First-principles data

| Compound | Symmetry | Case | Theory | Volume [Å³ per atom] | lab value |
|---|---|---|---|---|---|
| wurtzite zinc monosulfide | P63mc | - | PET-OMat-S+D3(BJ) (machine-learned potential) | 19.5 | volume = 19.81 Å³/atom (diffraction) |
| MgCd5S4Te2 | P3m1 | - | MACE-MPA-0 (machine-learned potential) | 29.1 | - |
| CaKCO3F | P-6m2 | - | hybrid DFT (HSE06) | 14.5 | volume = 14.34 Å³/atom (295 K, diffraction) |
| PdKRbBr4 | Pmmm | at 3 GPa | DFT (r2SCAN) | 30.5 | - |
| HgW8 | I4/mmm | +1.2% uniaxial strain along [001] | hybrid DFT (HSE06) | 16.4 | - |
| rubidium cyanamide | C2/m | - | rSCAN | 20.5 | - |
| B2 MnNi | Pm-3m | +1.5% uniaxial strain along [111] | DFT-LDA | 11.5 | unstrained MnNi (Pm-3m): volume = 13.23 Å³/atom (diffraction) |
| ZnMg3O4 | Pm-3m | at 10 GPa | hybrid DFT (HSE06) | 8.9 | - |